Calculated properties

| formula | symmetry | case | functional | remark | result | lab value |
|---|---|---|---|---|---|---|
| CdV2O10P2 | No. 14 | - | r²SCAN+U | - | volume 12 Å³/atom | volume 11.81 Å³/atom (diffraction) |
| CdCu2O4 | No. 88 | (211)-oriented surface | r²SCAN | may be polar | specific surface energy 1.4 J m⁻² | - |
| K4Sn2Si3O12 | R-3c | - | PBE0 | - | theoretical minimum direct band gap 5.68 eV; density 3.95 g/cm^3 | - |
| BiSiTe3 | No. 148 | - | r²SCAN+rVV10 | - | theoretical VBM–CBM gap 1.0 eV | band gap 0.25 eV (infrared absorption edge) |
| CeB2C2 | No. 127 | - | PBEsol | - | incompressibility 175 GPa | - |
| Zr5MgN6 | No. 12 | wavelength: 633, thickness: 10 | r²SCAN | - | 633 nm reflectivity contrast between light polarizations 10 points | - |
| anti-Th3P4-type La4Sb3 | - | (111)-oriented surface | r²SCAN+rVV10 | - | specific surface energy 1.1 J m⁻² | - |
| InZnAsTe | No. 160 | - | GLLB-SC | - | theoretical GLLB-SC direct–fundamental gap difference 0.00 eV | - |